DFT (PBEsol) run on Ta-Nb-W compound TaNbW2 [P2/m, monoclinic] finished: electronic density of states near the Fermi level (within about 0.4 eV) = 0.657 states/eV per atom
DFT (PBEsol) run on tungsten molybdenum telluride WMoTe4, Sb_Te (next to 2 Mo and 1 W) in a sheet, 1 in 24 (remark: doubtful) finished: WF = 4.78 eV
WC run on In3AuSn [Cm], (010) surface, 5.2 Å film finished: electronic density of states near the Fermi level (within about 0.2 eV) = 0.429 states/eV per atom
DFT (PBE) run on W-Mo compound WMo3 [Immm, orthorhombic], (010)-oriented surface, 4.4 Å film finished: WF = 4.10 eV
DFT (PBEsol) run on L12 Fe3Pt [Pm-3m, cubic], Pb_Pt, 1 in 8 finished: lattice constant a = 3.687 Å, mean distance between the dopant and its 12 nearest neighbours = 2.665 Å, relative change in volume per atom = 1.090 %
DFT (PBEsol) run on InN5SbSc5 [P3m1, trigonal], Zn_Sc (site 5 of 5), 1 in 15 finished: ΔE_sub = 4.10 eV
rev-vdW-DF2 run on hafnium tin sulfide HfSn3S8 [P-3m1, trigonal], isolated sheet, 1 layer finished: electron affinity (EA) = 6.22 eV
DFT (r2SCAN) run on K-Hg compound KHg2 [Imma, orthorhombic], (100)-oriented surface, 7.6 Å film finished: avg. NN distance rNN = 3.247 Å, vertical distance between the film's topmost and bottommost nuclei = 5.340 Å, shortest interatomic distance d_min = 3.074 Å
DFT (PBEsol) run on Ga2PSb [P-4m2, tetragonal] finished: lattice constant a = 4.088 Å, c-axis length = 23.04 Å
DFT (PBEsol) run on tantalum silicide TaSi2 [P3_112, trigonal], Ni_Si, 1 in 18 finished: ΔE_sub = 0.78 eV
DFT (PBEsol) run on Ge5N8Si [R-3m, rhombohedral], Ga_Ge (4-fold site), 1 in 10 finished: ΔE_sub = 0.81 eV
SevenNet-0 (machine-learned potential) run on Pt-Ni-Al compound PtNiAl2 [I4/mmm, tetragonal] finished: heat of formation = -0.83 eV per atom
DFT-LDA run on Cl3I3Sb2 [P31m, trigonal], isolated sheet, 1 layer finished: heat of formation = -0.82 eV per atom
DFT (r2SCAN) run on AgCuIn4 [I422] finished: lattice constant a = 6.789 Å, c-axis length = 5.472 Å, crystal density = 8.306 g/cm^3, avg. NN distance rNN = 2.845 Å, mean interatomic distance between silver and its 10 nearest neighbouring atoms = 2.867 Å
optB88-vdW run on calcium lanthanum copper germanide CaLaCu4Ge4 [C2/m, monoclinic], (010)-oriented surface, 8.4 Å film (remark: doubtful: it includes the strain energy of another functional's geometry) finished: surface formation energy = 1.25 J m⁻²
rigid-ion Morse (force field) run on MgO3Si [C2/m, monoclinic] finished: VRH shear modulus G = 81.17 GPa, E_VRH = 205.1 GPa, Poisson's ratio from the Hill-averaged bulk and shear moduli = 0.264, longitudinal wave velocity of the polycrystalline aggregate = 8.776 km s⁻¹, transverse wave speed cT in a polycrystalline solid = 4.972 km s⁻¹, θD from the mean sound velocity = 760.1 K [measured: MgO3Si (Pbca): Debye temperature 732 K (single crystal, from elastic constants, mean sound speed from measured single-crystal elastic constants); MgO3Si (orthorhombic): shear modulus 75.67 GPa (single crystal, 298 K, Hill average from single-crystal elastic constants, Brillouin scattering), Poisson's ratio 0.216 (single crystal, 298 K, Hill average from single-crystal elastic constants, Brillouin scattering); MgO3Si (perovskite, Pnma): longitudinal speed of sound 11.04 km/s (298 K, Brillouin scattering), transverse speed of sound 6.69 km/s (298 K, isotropic average); MgO3Si (phase not stated): Young's modulus 90 GPa (ceramic)]